GW (G₀W₀@r2SCAN) run on tetragonal PbCa₂O₄ (space group I4/mmm, tetragonal) finished: theoretical band gap = 2.76 eV [observed: PbCa2O4 (orthorhombic, Pbam): band gap 2.94 eV (powder)]
CAM-B3LYP run on trigonal Al₄Ga₂As₃Sb₃ (space group P3m1, trigonal) finished: theoretical band gap = 2.99 eV
evGW@r2SCAN run on tetragonal SiSn (space group I-4, tetragonal), +1.6% (001) biaxial strain finished: theoretical band gap = 0.81 eV
AM05 run on rhombohedral RhPbF₆ (space group R-3m, rhombohedral) finished: theoretical band gap = 0.00 eV
GLLB-SC run on orthorhombic Al₃GaP₄ (space group Pmm2, orthorhombic), -1.5% (100) biaxial strain finished: theoretical band gap = 2.42 eV
DFT-HSE06 run on K2PdF6 (space group Fm-3m) finished: theoretical band gap = 4.64 eV
HSE06+D3 run on triclinic C₂H₁₈CdN₂O₁₂S₂ (space group P-1, triclinic), +1.6% (001) biaxial strain finished: theoretical band gap = 6.62 eV
DFT-HSE06 run on trigonal HgCdBeTe₃ (space group P3m1, trigonal) finished: theoretical band gap = 1.23 eV
GW (G₀W₀@r2SCAN) run on triclinic Zn₃P₂O₈ (space group P-1, triclinic), uniaxial [010] strain of -2.25%, laterally clamped (remark: doubtful: the pseudopotential, basis or grid may have caused an error) finished: theoretical band gap = 6.16 eV
LMBJ run on β-CuCNS (space group R3m, rhombohedral) finished: theoretical band gap = 2.86 eV [observed: optical gap 3.6 eV (β, p-type, absorption edge at 345 nm, diffuse reflectance)]
AM05 run on trigonal ZnCo₈Nb₃ (space group P3m1, trigonal) finished: theoretical band gap = 0.00 eV
B1WC run on Ge4Sn2S3Te3 (space group P3m1) finished: theoretical band gap = 0.51 eV
DFT-r2SCAN run on monoclinic Al₂K₂S₃Te (space group C2, monoclinic), fixed Ag₂Al₂S₃Te cell finished: theoretical band gap = 2.89 eV
MS-PBEl run on Mo2Cr3C2 (space group C2/m), -1.2% uniaxial strain along [100] finished: theoretical band gap = 0.00 eV
DFT-HSE06 run on monoclinic SnIn₇Pt₄Rh₂ (space group Pm, monoclinic), uniaxially strained by +1.6% along [100] finished: theoretical band gap = 0.00 eV
TPSSh run on monoclinic TiPbGeO₅ (space group C2/c, monoclinic) finished: theoretical band gap = 2.79 eV